Calculated properties

With DFT (PBE), we obtain for the trigonal TaSi2C2Sn(11-20) surface [P3m1] (9.3 Å thin film) a DOS within ~0.2 eV of E_F of 0.312 states/eV per atom.
Calculations on the ThCr2Si2-type Ru2BaAs2(101) surface (11.9 Å thin film) with DFT (PBE) yield an avg. NN distance r_NN of 2.623 Å, a slab thickness between the outermost nuclei of 10.75 Å and a minimum distance between any two atoms of 2.390 Å.
Calculations on a freestanding sheet of rhombohedral Bi2MnS2Te2 [R3m] (thickness of 2 layers) with DFT-LDA yield a largest local magnetic moment (spin contribution) of 4.606 μ_B.
Calculations on the cubic PbGe(110) surface [F-43m] (13.7 Å thin film) with DFT (PBE) yield an avg. NN distance r_NN of 2.777 Å, a slab thickness between the outermost nuclei of 12.06 Å and a minimum distance between any two atoms of 2.750 Å.
With PBE+D3(BJ), we obtain for a freestanding sheet of orthorhombic LaNdTe6 [Amm2] (1L nanosheet) (remark: doubtful) a cleaving energy of 0.54 J m⁻².
Calculations on the trigonal LiAg2Cl2Br(11-20) surface [P3m1] (3.8 Å thin film) with DFT (PBE) (remark: doubtful: it includes the strain energy of another functional's geometry) yield a surface energy γ of 0.13 J m⁻².
Calculations on the tetragonal InScN2(110) surface [P4/mmm] (4.6 Å thin film) with WC yield an electron affinity χ of 3.73 eV.
With SevenNet-l3i5 (machine-learned potential), we obtain for Ge_C in hexagonal Sc2Sr2CAs2 [P-6m2] (1-in-4 replacement) an energy of substitution of -0.61 eV.
With DFT (PBEsol), we obtain for the cubic AlN(110) surface [Fm-3m] (15.7 Å thin film) a calculated minimum direct band gap of 1.250 eV. Experimentally, AlN (F-43m) has a smallest direct gap of 5.93 eV (film, spectroscopic ellipsometry).
Calculations on In_Sn in orthorhombic SnSiO4 [Cmmm] (1-in-4 replacement) with PET-OMat-S+D3(BJ) (machine-learned potential) yield an energy of substitution of 2.07 eV.
With PBE+D3, we obtain for v_O^{0} (3-fold site) in monoclinic Cu7InO4 [P2/m] (calculated in a cell of 24 atoms) a calculated largest energy gap near the Fermi level of 0.406 eV and a calculated highest occupied to lowest unoccupied eigenvalue gap of 0.406 eV.
Calculations on monoclinic Bi3Sb3Se2STe6 [Cm] with r2SCAN+D4 (remark: doubtful: it includes the strain energy of another functional's geometry) yield a ΔE_mix vs. R3m BiSbSeTe2 and R3m BiSbSTe2 of 2.387 meV/atom.
Calculations on Ga_Pb in tetragonal PbSnS2 [P4/mmm] (1-in-8 replacement) with DFT (r2SCAN) yield an a-axis lattice constant of 4.145 Å, a c-axis lattice parameter of 5.853 Å, a mean dopant-site bond length (CN = 6) of 2.876 Å and a relative change in mean atomic volume of -2.102 %.
Calculations on monoclinic ZnCd2Mg2Te5 [Cm] with DFT (r2SCAN) yield an a-axis lattice constant of 15.08 Å, a b of 4.539 Å and a c-axis lattice parameter of 11.14 Å.
Calculations on the tetragonal VAlO4(100) surface [I-4m2] (3.7 Å thin film) with PBEsol+U yield a calculated minimum direct band gap of 3.106 eV.
With HSE03, we obtain for monoclinic Ga4SeS3 [Cm] a calculated VBM–CBM gap of 2.13 eV.